Calculated properties

We ran r2SCAN+rVV10 on orthorhombic In2NP (space group No. 26) and found that its softest optical mode frequency at q = 0 (negative if unstable) is 60.41 cm⁻¹.

When rhombohedral TiOF (space group No. 166) (under biaxial strain of -0.5% in the (0001) plane) is calculated with DFT-PBEsol, the magnetic moment is 0.3 μ_B/atom.

When trigonal Li2CuI3 (space group No. 164) is calculated with DFT-PBEsol (remark: without LO-TO splitting), the highest Γ-point phonon frequency is 317 cm⁻¹.

When IrPt2NiSi4 (space group Pm) (+0.5% biaxial strain in the (010) plane) is calculated with SevenNet-0 (machine-learned potential), the V/N is 14 Å³/atom.

When face-centered cubic Rh is calculated with vdW-DF-cx, the V/N is 14 Å³/atom. In the lab, Rh (Fm-3m) shows a volume of 13.75 Å³/atom (diffraction).

When hexagonal NbWTe4 (space group No. 187) (uniaxially strained by -2% along [11-20]) is calculated with rev-vdW-DF2, the V/N is 26 Å³/atom.

When TiO2(B) (space group No. 12) is calculated with DFT-PBEsol, the energy relative to the Pbca phase is -5.59 meV/atom.

When orthorhombic AlB5N6 (space group No. 38) is calculated with r2SCAN+rVV10 (remark: doubtful: it includes the strain energy of another functional's geometry), the enthalpy of formation is -1.2 eV/atom.

When tetragonal Th2Al (space group No. 140) is calculated with DFT-PBEsol, the softest optical mode frequency at q = 0 (negative if unstable) is 71.40 cm⁻¹.

When cubic Pt2WGa (space group No. 225) is calculated with DFT-PBEsol, the V/N is 15 Å³/atom.

We ran LAK on trigonal HfZrSnS6 (space group No. 156) (in the HfZrSnSe6 lattice) and found that its calculated bandgap is 1.7 eV.

We ran DFT-PBEsol on rhombohedral In2CN (space group No. 166) and found that its enthalpy of formation is 0.8 eV/atom.

We ran DFT-PBE on Al2AsSb (space group P3m1) and found that its D_calc is 3.893 g/cc, its mean nearest-neighbor separation is 2.544 angstrom, its lattice parameter a is 4.215 angstrom, its c is 6.949 angstrom and its average of the 4 shortest interatomic distances from the Al site is 2.591 angstrom.

We ran DFT-r2SCAN on AgTiCo6C2 (space group P4/mmm) (on the lattice of MgTiCo6C2) and found that its density of states within about 0.2 eV of the Fermi energy is 0.524 states/eV per atom, its spin polarisation near the Fermi level is -16.75 % and its maximum local spin moment is 1.538 μ_B.

When trigonal Ge2Ga2O5 (space group No. 164) (0.5 GPa) is calculated with DFT (LDA), the V/N is 11 Å³/atom.

We ran DFT-HSE06 on Pb9TiO11 (space group P4) and found that its calculated minimum direct energy gap is 2.697 eV.